| Crystal | Symmetry | experiment | Functional | Average volume per atom [Å³ per atom] |
|---|---|---|---|---|
| TaMo3 | P4/nmm | - | DFT (r2SCAN) | 16 |
| ordered Cs0.5Rb0.375Na0.125Cl | R-3m, No. 166 | - | r2SCAN+rVV10 | 36 |
| Mg6Pd5Au | Cmmm, No. 65 | - | DFT (r2SCAN) | 16 |
| Sr5Ni2Sb | I4/mcm, No. 140 | - | DFT (r2SCAN) | 32 |
| TiNb2P | Cmcm, No. 63 | - | DFT (r2SCAN) | 16 |
| RbDy2Cl7 | Pnma | volume = 28.30 Å³/atom (diffraction) | r2SCAN+rVV10 | 27 |
| Y5Ge2Bi | I4/mcm, No. 140 | - | DFT (r2SCAN) | 27 |
| Tl2MnI5 | P1, No. 1 | - | r2SCAN+U+rVV10 | 39 |
| K2PtTeSe | Imm2, No. 44 | - | r2SCAN+rVV10 | 29 |
| Ca3Pd3TlPb2 | Amm2, No. 38 | - | DFT (r2SCAN) | 23 |
| CaGa2SnO6 | R3 | - | DFT (r2SCAN) | 11 |
| YAg2Ga2 | P4/nmm, No. 129 | - | DFT (r2SCAN) | 20 |